Simulation summary

At the DFT-r2SCAN level, Ga3SbNAs3 (Pmm2) (lattice parameters set to Ga3AlNAs3 values) (remark: without LO-TO splitting) shows an ω_max(Γ) of 443 cm-1. At the DFT (LDA) level, double perovskite NaK2GaF6 shows an εs of 7.9. According to rSCAN, HfCuRhIn (F-43m) has a DOS within ~0.2 eV of EF of 0.571 states/eV per atom and a mean Fermi velocity ⟨vF⟩ of 4.472 10⁵ m/s. At the PET-OMAD-S (machine-learned potential) level, LuCu4Ga (Cmmm) shows a G_Hill of 48.42 GPa, a polycrystalline Young's modulus (Hill) of 127.0 GPa, a Voigt-Reuss-Hill Poisson ratio ν_VRH of 0.311, a vL (polycrystal) of 4.293 km/s, a transverse elastic wave velocity in the polycrystal of 2.249 km/s and an elastic Debye temperature θD of 307.7 K. According to DFT-r2SCAN, wurtzite BeO (P6_3mc) (uniaxial strain ε = +2% along [1-100]) has an average transverse strain of -0.362 %. At the WC level, Au3Al2GaSe6 (C2/m) shows a computed bandgap of 0.57 eV. According to r2SCAN+D4, Cd2Zn3S2Se3 (Imm2) (under biaxial strain of +1.5% in the (001) plane) has an energy relative to the unstrained structure of 2.093 meV atom⁻¹ and a mean in-plane normal stress in the tension-positive convention of 0.943 GPa. According to DFT-PBEsol, Ba2CoZnN (P4/mmm) has a c33 of 242.9 GPa, a c44 of 22.97 GPa, a Voigt-Reuss-Hill Poisson ratio ν_VRH of 0.285, a vL (polycrystal) of 4.085 km/s, a transverse elastic wave velocity in the polycrystal of 2.239 km/s and an elastic Debye temperature θD of 262.5 K. According to r2SCAN+D4, Cd3ZnS3Te (P3m1) (under biaxial strain of +3% in the (0001) plane) has an energy relative to the unstrained structure of 12.20 meV atom⁻¹ and a mean in-plane normal stress in the tension-positive convention of 2.439 GPa. At the DFT-r2SCAN level, YAsO3 (R3m) (remark: without LO-TO splitting) shows an ω_max(Γ) of 747 cm-1. According to DFT-HSE06, AlBiO4 (Cmmm) has a computed min. direct gap of 1.386 eV. In experiments on K2AuBi (Cmcm), a = 10.632 Å (single crystal, single-crystal X-ray diffraction, on the paper's own axes). At the DFT-r2SCAN level, K2AuBi (Cmcm) shows a density ρ of 5.650 g/cm^3, a mean nearest-neighbor separation of 3.132 Å, an a of 10.71 Å, a b-axis lattice constant of 7.860 Å, a lattice constant c of 6.758 Å and an average bond length from K to its 2 closest atoms of 3.516 Å. At the DFT-r2SCAN level, CdAl4P4Te (R3m) shows an a of 3.963 Å, a lattice constant c of 50.27 Å, a density ρ of 3.439 g/cm^3, a mean nearest-neighbor separation of 2.421 Å, a minimum first-shell distance around P of 2.385 Å and a longest P–X distance (X = first-shell neighbor) of 2.485 Å. According to HSE12s, Ca2GaSn (P4/mmm) has a DOS within ~0.2 eV of EF of 0.318 states/eV per atom and a mean Fermi velocity ⟨vF⟩ of 9.878 10⁵ m/s. At the r2SCAN50 level, K2HfWO6 (Fm-3m) shows a computed bandgap of 6.62 eV. At the AM05 level, Au4GaAl3 (P4/mmm) shows a DOS within ~0.2 eV of EF of 0.353 states/eV per atom.